DFT results

Al2NP (space group R3m) by PBE+D3(BJ) -> V/N 14.9 Å^3/atom
ordered AlP0.5As0.25Sb0.25 (space group P-42m), -1.2% uniaxial strain along [110] by GFN1-xTB (tight binding) -> total energy per atom referenced to zero strain 0.808 meV/atom, uniaxial normal stress (compression negative) -1.043 GPa
BeAl2P2S (space group P-6m2) by DFT (r2SCAN) -> formation energy from the elements -0.41 eV atom⁻¹
TiPtS4 (space group P2/m), at 3 GPa by PBE+D3(BJ) -> min. optical phonon freq. at Γ (imag. as negative) -198.8 1/cm
SnHfSiO6 (space group P2), +3% uniaxial strain along [010], other dimensions held by DFT (PBEsol) -> effective mass of electrons 0.87 m0
ordered Ta2.5Nb0.5CN2 (space group Cm), +3% uniaxial strain along [001] by DFT (r2SCAN) -> first-shell Ta bond distance (max.) 2.229 Å, ⟨ε_⊥⟩ -0.723 %
calcium metavanadate (space group C2/m), -0.5% uniaxial strain along [001] by DFT (PBE) -> calculated smallest direct gap 2.820 eV
MoReSe4, nanosheet, -0.5% biaxial strain in its plane by DFT (PBEsol) -> N(E) within ~0.2 eV of E_F 0.409 states/eV per atom, total energy per atom referenced to zero strain 0.586 meV/atom, mean in-plane 2D stress (positive = tensile) -0.610 N/m
cubic perovskite CsCaF3 (space group Pm-3m), +2% biaxial strain in the (001) plane by DFT (LDA) -> total energy per atom referenced to zero strain 5.981 meV/atom, half-trace of the in-plane stress tensor (compression negative) 2.631 GPa
Ga5AlAs6 (space group R3), +3.6% biaxial strain in the (0001) plane by DFT (PBE) -> calculated electronic band gap 0.00 eV
HfZr2NbO8 (space group P-4m2), +3% uniaxial strain along [100] by DFT (PBEsol) -> V/N 10.9 Å^3/atom
H2SnMoO6 (space group R-3) by DFT (r2SCAN) -> V/N 8.8 Å^3/atom
ZnSnO2 (space group P4mm) by HSE06@PBE -> calculated electronic band gap 2.33 eV
Na3NbSe4 (space group I-43m) by GW (G0W0 from PBEsol) -> calculated electronic band gap 2.42 eV
Bi2ScFeO6 (space group R3) by PET-OMat-S (machine-learned potential) -> K_0 103 GPa
ordered Sn0.25Ge0.25Si0.5O2 (space group P3) by DFT (PBEsol) -> unit-cell edge length a 5.235 Å, lattice parameter c 9.208 Å, crystallographic density D_x 2.853 g/cm³, average nearest-neighbour interatomic distance 1.682 Å
ordered Si2.5Ge0.5C2 (space group Imm2) by DFT (LDA) -> N(E) within ~0.2 eV of E_F 0.081 states/eV per atom
titanium dioxide (space group Fd-3m), -1.5% biaxial strain in the (001) plane by PET-OMAD-S+D3(BJ) (machine-learned potential) -> V/N 23.8 Å^3/atom; vs experimental value: unstrained TiO2 (P42/mnm): volume 10.39 Å³/atom (diffraction)
MgFeCr4O8 (space group Imm2) by DFT (PBE) -> magnetization M 0.29 μ_B/atom
AuGaS2 (space group P-6m2) by SevenNet-0 (machine-learned potential) (remark: doubtful: it includes the strain energy of another functional's geometry) -> formation energy from the elements -0.22 eV atom⁻¹
InTiO3 (space group Pm-3m) by DFT (PBEsol) -> V/N 11.6 Å^3/atom
Si2AsP, sheet, +2% biaxial strain in its plane by DFT (PBE) (remark: doubtful) -> electron affinity χ 3.99 eV
SnGeSi (space group P3m1), -3% uniaxial strain along [11-20] by SCAN -> N(E) within ~0.2 eV of E_F 0.033 states/eV per atom, total energy per atom referenced to zero strain 8.266 meV/atom, uniaxial normal stress (compression negative) -3.475 GPa
Nb3Mo3PtAl (space group Pmm2), -0.75% biaxial strain in the (100) plane by DFT (PBEsol) -> unit-cell edge length a 5.034 Å, b-axis lattice constant 5.007 Å, lattice parameter c 5.006 Å, crystallographic density D_x 10.38 g/cm³, average nearest-neighbour interatomic distance 2.563 Å, shortest Nb–X distance (X in the first shell) 2.482 Å
ordered In2.5Ga0.5N2As (space group P31m) by SevenNet-0 (machine-learned potential) -> K_0 80 GPa
NbTi2O6 (space group P-3m1) by PBE+U -> magnetization M 0.11 μ_B/atom
Li4SnCO6 (space group C2), at 16 GPa by DFT (r2SCAN) -> lattice parameter c 5.352 Å, crystallographic density D_x 3.952 g/cm³, average nearest-neighbour interatomic distance 1.635 Å, average distance from the Sn site to its 3 nearest neighbors 1.901 Å
TaVC2 (space group P4/mmm) by DFT (PBEsol) -> V/N 10.0 Å^3/atom
MnTiO2Br2 (space group Pmm2) by vdW-DF-cx -> V/N 18.4 Å^3/atom
Fe6CuNi (space group P4/mmm) by DFT (PBE) -> crystallographic density D_x 8.107 g/cm³, average nearest-neighbour interatomic distance 2.474 Å, unit-cell edge length a 3.979 Å, lattice parameter c 5.917 Å, average distance from the Cu site to its 14 nearest neighbors 2.649 Å
ordered Ga0.6Al0.4P0.2As0.8 (space group R3m), +1% uniaxial strain along [0001] by DFT (PBE) -> V/N 23.2 Å^3/atom
cadmium diarsenide (space group I4122) by DFT (PBE) -> V/N 26.6 Å^3/atom